According to BEEF-vdW, Ti5Si3 (P63/mcm) has a unit-cell edge length a of 7.459 Å and a c of 5.115 Å. As measured, Ti5Si3 (P63/mcm) has a = 7.444, c = 5.143 Å (hexagonal).
According to HSE06 hybrid DFT, K3YF6 (P21/c) has a unit-cell edge length a of 6.350 Å, a b of 6.591 Å, a c of 11.002 Å and a β angle of 124.34 degrees. When it is measured, a = 6.338, b = 6.543 Å (single crystal, single-crystal X-ray diffraction, on the paper's own axes).
At the DFT-LDA level, EuIG (Eu3Fe5O12) shows a unit-cell edge length a of 12.122 Å. Measurements on it find a = 12.498 Å (garnet).
According to HSE06 hybrid DFT, NiSO4 (Cmcm) has a unit-cell edge length a of 5.158 Å, a b of 7.897 Å and a c of 6.388 Å. Experimentally, NiSO4 (Cmcm) has a = 5.155, b = 7.842, c = 6.338 Å (diffraction, on the paper's own axes).
According to r2SCAN meta-GGA, CsCl-type CsBr (Pm-3m) has a unit-cell edge length a of 4.324 Å. Measurements on it find a = 4.29 Å (CsCl type).
At the AM05 level, RbCu2VS4 (Ama2) shows a unit-cell edge length a of 7.417 Å, a b of 18.523 Å and a c of 5.355 Å. When RbCu2VS4 (Ama2) is measured, a = 7.382, b = 18.187, c = 5.413 Å (293 K, diffraction, on the paper's own axes).
According to vdW-DF-cx, orthorhombic Sb2Se3 (Pnma) has a unit-cell edge length a of 11.736 Å, a b of 3.994 Å and a c of 11.387 Å. Experiment gives it a = 11.68 Å (300 K, on the paper's own axes).
According to MS2, CsCu2I3 (Cmcm) has a unit-cell edge length a of 10.304 Å, a b of 13.492 Å and a c of 6.059 Å. In the lab, it shows a = 10.548, b = 13.172, c = 6.097 Å (diffraction, on the paper's own axes).
According to optB86b-vdW, dolomite (CaMg(CO3)2) has a unit-cell edge length a of 4.828 Å and a c of 15.898 Å. As measured, CaMg(CO3)2 (R-3) has a = 4.808, c = 16.01 Å (dolomite, 299 K, X-ray diffraction).
According to rev-vdW-DF2, TaCl3 (C2/m) has a unit-cell edge length a of 6.145 Å, a b of 9.815 Å, a c of 6.366 Å and a β angle of 106.35 degrees.
At the HSE06 hybrid DFT level, B3 AlAs shows a unit-cell edge length a of 5.684 Å. As measured, AlAs (F-43m) has a = 5.661 Å (zincblende, 298 K).
According to HSE06 hybrid DFT, RbBO2 (R-3c) has a unit-cell edge length a of 13.177 Å and a c of 7.912 Å. As measured, it has a = 13.21, c = 7.78 Å.